DFT results

[revPBE] Nb3N5 in Cmcm: volume = 13.2 Å³ per atom
[rev-vdW-DF2] HfTiSe3Te in P21/m: volume = 24.4 Å³ per atom
[LDA+U] NiLiO2 in P4/mmm: volume = 7.4 Å³ per atom
[DFT-LDA] In3GaZn2O8 in Cm: volume = 12.1 Å³ per atom
[DFT-LDA] NbHf2ScO8 in Cmm2: volume = 11.8 Å³ per atom
[DFT (PBEsol)] trigonal Te, +0.8% uniaxial deformation along [1-100]: volume = 32.1 Å³ per atom; vs lab value: unstrained Te (P3121): volume 33.99 Å³/atom (diffraction)
[DFT (PBEsol)] BC2N in P2221: volume = 5.8 Å³ per atom
[DFT (PBE)] L12 AuCu3 in Pm-3m: volume = 13.5 Å³ per atom; vs lab value: volume 13.08 Å³/atom (diffraction)